{"compound": "monoclinic Cd3Zn3SeTe5", "space_group": "P2/m", "system": "external pressure of 3 GPa", "method": "GGA-PBEsol", "volume per atom [Å³ per atom]": 23.0}
{"compound": "cubic SrTiO3", "method": "PET-OMAD-S+D3(BJ) (machine-learned potential)", "volume per atom [Å³ per atom]": 11.5, "experiment": "volume 11.91 Å³/atom (diffraction)"}
{"compound": "Cs4InCuAs2", "space_group": "C2/m", "method": "GGA-PBEsol", "volume per atom [Å³ per atom]": 34.6}
{"compound": "orthorhombic NiSi2", "space_group": "Pnnm", "method": "N12", "volume per atom [Å³ per atom]": 12.8, "experiment": "NiSi2 (Fm-3m): volume 13.17 Å³/atom (diffraction)"}
{"compound": "trigonal SrCa3Au4", "space_group": "P3m1", "method": "r²SCAN", "volume per atom [Å³ per atom]": 30.6}
{"compound": "CaC4O4", "space_group": "I41/amd", "method": "r²SCAN", "volume per atom [Å³ per atom]": 13.6}
{"compound": "C2H5N3O3", "space_group": "Cc", "system": "at 2 GPa", "method": "PET-OMAD-S+D3(BJ) (machine-learned potential)", "volume per atom [Å³ per atom]": 7.3, "experiment": "C2H5N3O3 (Cc) at ambient pressure: volume 8.42 Å³/atom (77 K, diffraction)"}
{"compound": "MnAgIn2Te4", "space_group": "I-42m", "method": "PET-OMat-S (machine-learned potential)", "volume per atom [Å³ per atom]": 35.2}
{"compound": "monoclinic Ag2ZnGa2S5", "space_group": "Cm", "method": "GGA-PBEsol", "volume per atom [Å³ per atom]": 20.8}
{"compound": "M'-YTaO4", "method": "r²SCAN", "volume per atom [Å³ per atom]": 12.3, "experiment": "volume 12.22 Å³/atom (diffraction)"}
{"compound": "monoclinic Y4AsP2Se", "space_group": "P2/m", "method": "HSE", "volume per atom [Å³ per atom]": 23.4}
{"compound": "dry ice (CO2)", "system": "external pressure of 4 GPa", "method": "r2SCAN+D4", "volume per atom [Å³ per atom]": 11.3, "experiment": "CO2 (Pa-3) at ambient pressure: volume 14.82 Å³/atom (150 K, diffraction)"}
{"compound": "tetragonal La2Pt5Si2", "space_group": "P4/mmm", "method": "TM", "volume per atom [Å³ per atom]": 18.1}
{"compound": "C10H4F3NO2S", "space_group": "P21/c", "system": "at 2 GPa", "method": "HSE06+D3(BJ)", "volume per atom [Å³ per atom]": 10.0, "experiment": "C10H4F3NO2S (P21/c) at ambient pressure: volume 11.35 Å³/atom (120 K, diffraction)"}
{"compound": "monoclinic Ta4ReTe10", "space_group": "Cm", "method": "r2SCAN+rVV10", "volume per atom [Å³ per atom]": 26.8}
{"compound": "monoclinic W2Mo2NbCrC6", "space_group": "Cm", "system": "(001)-plane biaxial strain: -3.6%", "method": "HSE", "volume per atom [Å³ per atom]": 9.6}